Formula	Symmetry	Theory	Result	experiment
Pd$_{2}$CoNiGe$_{2}$	#115	RPA@r2SCAN	ΔH$_{f}$ -0.4 eV/atom	-
HfMo$_{2}$S$_{8}$	#164	HSE06+D3(BJ)	calculated E$_{g}$ (direct) 1.236 eV	-
Cs$_{3}$TlF$_{6}$	#139	r²SCAN	mean atomic volume 24 Å³ per atom	volume 22.22 Å³/atom (diffraction)
CF$_{2}$OS	#14	rVV10	ρ$_{calc}$ 2.139 g cm⁻³; avg. NN distance r$_{NN}$ 1.410 Å; lattice parameter b 9.246 Å; β (conventional cell) 117.2 deg; average first-shell bond length around the F site 1.509 Å	-